Simulation summary

crystal  symmetry  functional  thermal expansion coefficient along the a axis at 300 K [10⁻⁶/K]  axial thermal expansivity (1/b)(db/dT) at 300 K [10⁻⁶/K]  c-axis CTE at 300 K [10⁻⁶/K]  lab value
CuAl<sub>2</sub>AsSe<sub>2</sub>  #119  DFT-r2SCAN  5.6  5.6  10.5  -
Ca<sub>3</sub>Mo<sub>2</sub>O<sub>7</sub>  #9  r2SCAN+U  11.9  13.8  -2.9  -
scheelite-type BaWO<sub>4</sub>  #88  DFT-r2SCAN  6.2  6.2  22.0  linear thermal expansion coefficient = 4.8 10⁻⁶/K (single crystal, in the basal plane, 298.15 to 573.15 K), linear thermal expansion coefficient = 23 10⁻⁶/K (single crystal, along c, 298.15 to 573.15 K)
alpha-quartz-type GaAsO<sub>4</sub>  -  DFT-r2SCAN  13.2  13.2  0.7  -